crystal; space group; case; theory; remark; result; expt.
AlRh2Ta; P4/mmm; with the lattice vectors of WRh2Al; r2SCAN meta-GGA; -; "density of states within about 0.2 eV of the Fermi level 0.437 states/eV per atom; mean Fermi velocity 6.728 10⁵ m/s"; -
Sr2CdAu; Amm2; on the lattice of Sr2MgAu; r2SCAN meta-GGA; -; phonon-limited resistivity at 300 K 32.6 μΩ cm; -
LaHfGe; P4/nmm; -; r2SCAN meta-GGA; -; "density 8.550 g/cm³; mean distance to the nearest neighbour 2.974 Å; lattice constant a 4.288 Å; lattice constant c 8.239 Å; mean distance from the Hf site to its 8 nearest neighbours 2.949 Å"; -
NiPt5Si3; Amm2; -; HSE06 hybrid DFT; doubtful: it includes the strain energy of another functional's geometry; energy of formation -0.80 eV/atom; -
In3Al2NAs4; R3m; on the lattice of In3Al2NP4; DFT-LDA; -; calculated band gap 0.00 eV; -
Be6OS5; P31m; biaxially strained by +1.6% in the (0001) plane; DD-r²SCANH; -; calculated smallest direct gap 5.683 eV; -
GaInS2Te; Cc; -; r2SCAN meta-GGA; -; "density 4.324 g/cm³; mean distance to the nearest neighbour 2.364 Å; lattice constant a 11.98 Å; lattice constant b 7.426 Å; lattice constant c 7.577 Å; β of the conventional cell 121.0 °"; -
elemental rhodium; P6_3/mmc; biaxially strained by +1% in the (0001) plane; GFN1-xTB (tight binding); -; volume 14.5 Å³/atom; unstrained Rh (Fm-3m): volume 13.75 Å³/atom (diffraction)